When CsOs2O6 (Fd-3m) is calculated with PBEsol, the volume per atom is 14.4 Å^3/atom.
Experiment gives Bi2Se3 (R-3m) a volume of 28.38 Å³/atom (diffraction). We ran PET-MAD (a learned potential that was trained on r²SCAN), at its own relaxed structure and not DFT's on rhombohedral Bi2Se3 (R-3m) and found that its volume per atom is 29.8 Å^3/atom.
We ran optB88-vdW on rock-salt ThC (Fm-3m) and found that its volume per atom is 19.2 Å^3/atom.
In experiments on RuGa (Pm-3m), the volume is 13.64 Å³/atom (diffraction). We ran rev-vdW-DF2 on CsCl-type RuGa and found that its volume per atom is 13.7 Å^3/atom.
Measurements on Tl2O (R-3m) find a volume of 22.51 Å³/atom (diffraction). We ran vdW-DF-cx on Tl2O (R-3m) and found that its volume per atom is 22.5 Å^3/atom.
When TiOs (Pm-3m) is measured, the volume is 14.61 Å³/atom (diffraction). When B2 TiOs (Pm-3m) is calculated with RPBE, the volume per atom is 15.1 Å^3/atom.
In experiments on CoAs3 (Im-3), the volume is 17.26 Å³/atom (diffraction). When skutterudite CoAs3 is calculated with r2SCAN, the volume per atom is 17.3 Å^3/atom.
In the lab, Gd3Ga5O12 (Ia-3d) shows a volume of 11.87 Å³/atom (diffraction). When gadolinium gallium garnet (Gd3Ga5O12) is calculated with RPBE, the volume per atom is 12.6 Å^3/atom.
As measured, V2O5 (Pmmn) has a volume of 12.91 Å³/atom (diffraction). We ran SCAN on shcherbinaite (V2O5) and found that its volume per atom is 12.5 Å^3/atom.
As measured, VSi2 (P6422) has a volume of 12.82 Å³/atom (diffraction). We ran rVV10 on C40 VSi2 (P6422) and found that its volume per atom is 12.9 Å^3/atom.
When Cs2TlAgBr6 (Fm-3m) is calculated with r²SCANh, the volume per atom is 34.5 Å^3/atom.
In experiments on Ca4GdO(BO3)3 (Cm), the volume is 12.49 Å³/atom (diffraction). When Ca4GdO(BO3)3 (Cm) is calculated with HSE06+D3, the volume per atom is 12.2 Å^3/atom.